DFT results

## V<sub>3</sub>B<sub>4</sub> (vanadium boride) [Immm, No. 71], ε_[100] = +2%, uniaxial
HSE results
volume: 8.4 Å³/atom
lab value: unstrained V3B4 (Immm): volume = 8.52 Å³/atom (diffraction)

## intermetallic NiAl<sub>2</sub> [Fm-3m, No. 225]
LDA results
volume: 14.5 Å³/atom